Calculated properties

formula; space group; system; functional; remark; result; experimental value
cubic K2SnCl6; Fm-3m; -; GGA-PBEsol; -; calculated bandgap 2.34 eV; -
W3MoO12; I4mm; +1% biaxial strain in the (110) plane; r²SCAN; -; average volume per atom 14.2 Å³ per atom; -
Y3TiSn2N2; P3m1; -; HSE; -; average volume per atom 18.8 Å³ per atom; -
Ni4Pd3; I4/mmm; -; GGA-PBEsol; -; magnetic moment per atom 0.50 Bohr magnetons per atom; -
ScMg3AlO6; R3m; -; rigid-ion Morse (force field); -; lowest zone-center optical phonon frequency (negative if imaginary) 70.34 1/cm; -
ZrTe5; Cmcm; -1% biaxial strain in the (001) plane; MACE-MPA-0+D3(BJ) (machine-learned potential); -; "elastic strain energy 1.208 meV/atom; average in-plane normal stress (+ tensile, − compressive) -0.605 GPa"; -
LaCuNb2O7Cl; P4/mmm; -; GGA-PBEsol; -; "density of states within about 0.4 eV of the Fermi energy 0.170 states/eV per atom; spin polarization ratio near the Fermi energy 2.80 %; highest spin magnetic moment among all atomic sites 0.279 Bohr magnetons"; -
Al2LiAgO4; P-6m2; -; HSE; -; calculated minimum direct energy gap 4.507 eV; -
FeCu3C6N6; P-31m; -0.5% biaxial strain in the (11-20) plane; GGA-PBEsol; -; "density of states within about 0.4 eV of the Fermi energy 0.488 states/eV per atom; spin polarization ratio near the Fermi energy -33.96 %; highest spin magnetic moment among all atomic sites 0.510 Bohr magnetons"; -
Sc4Sb2PSe; P4/mmm; -; PET-OMat-S (machine-learned potential); -; ΔEf -1.18 eV/atom; -
BaGe3O4; P-62c; +0.8% biaxial strain in the (10-10) plane; GGA-PBEsol; -; conduction-band effective mass 0.49 m_e; -
Ge3Sc2Se2Te4; R3m; -; DFT-LDA; doubtful: it includes the strain energy of another functional's geometry; ΔEf -0.63 eV/atom; -
Ba3MoSe6; C2/m; -; r²SCAN; doubtful: it includes the strain energy of another functional's geometry; ΔEf -1.35 eV/atom; -
Sr2TaO4; I4/mmm; +3% uniaxial strain along [100]; WC; -; density of states within about 0.2 eV of the Fermi energy 0.368 states/eV per atom; -
ordered TiP0.5Sb0.5; P6_3/mmc; +2% uniaxial strain along [11-20]; HSE; -; "density of states within about 0.2 eV of the Fermi energy 0.282 states/eV per atom; elastic strain energy 3.248 meV/atom; σ (uniaxial, tension positive) 2.967 GPa"; -
Sr2La2CuW2O12; R-3m; -; r²SCAN; -; "crystal density 7.417 g/cm³; mean nearest-neighbour (NN) spacing 2.067 Å; unit cell dimension a 5.584 Å; lattice parameter c 26.77 Å; average Cu-site bond length (6 nearest neighbors) 2.024 Å"; -
Ti2F3Br3; Amm2; -; rev-vdW-DF2; -; ΔEf -2.33 eV/atom; -
In5GaSe6; Cm; -; HSE06+D3; -; average volume per atom 29.2 Å³ per atom; -
C6H18Cr2N12; R-3; +1.6% uniaxial strain along [1-100], other dimensions held; rVV10; doubtful; hole eff. mass (directional harmonic avg.) 6.693 m_e; -
V2CAs2; R-3m; -1.5% biaxial strain in the (0001) plane; rev-vdW-DF2; -; "elastic strain energy 6.265 meV/atom; average in-plane normal stress (+ tensile, − compressive) -4.255 GPa"; -
beta-O; R-3m; at 1 GPa; TPSS; -; magnetic moment per atom 1.00 Bohr magnetons per atom; -
Ti4CoAg; P4/mmm; -; mBEEF; -; magnetic moment per atom 0.10 Bohr magnetons per atom; -
TiSe2; R-3m; -; HSE; -; calculated bandgap 0.00 eV; TiSe2 (1T, normal state (1x1x1), P-3m1): band gap 0.08 eV (300 K, ARPES)
KBaSb; P-62m; -; MN12-SX; -; calculated bandgap 1.18 eV; -
C4H6Te4; P21/c; -; r²SCAN+SOC; -; density of states within about 0.4 eV of the Fermi energy 0.117 states/eV per atom; -
AgCuIn2S4; Fmm2; -; DFT-LDA; -; calculated bandgap 0.00 eV; -
LaZrN2; R-3m; +2.25% biaxial strain in the (0001) plane; r²SCAN; -; (0001) out-of-plane strain -1.595 %; -
Ag3Ga2InSeS5; P1; -; r²SCAN; -; conduction-band effective mass 0.15 m_e; -
BaLaC; P4/nmm; -; MACE-MPA-0 (machine-learned potential); without LO-TO splitting; highest optical phonon frequency at Γ 327 1/cm; -
Zr6CrAs2; P-62m; -; SevenNet-0 (machine-learned potential); -; "elastic tensor component C44 14.29 GPa; VRH Poisson's ratio 0.428; isotropic aggregate VP 4.560 km s⁻¹; vt (polycrystal) 1.620 km s⁻¹; Debye characteristic temperature from elastic data 201.0 K"; -
MgZnBiSbN4; Pc; -; r²SCAN; -; optical transition energy (median) 4.785 eV; -
TiAlN2; P3m1; -; HSE; -; density of states within about 0.4 eV of the Fermi energy 0.299 states/eV per atom; -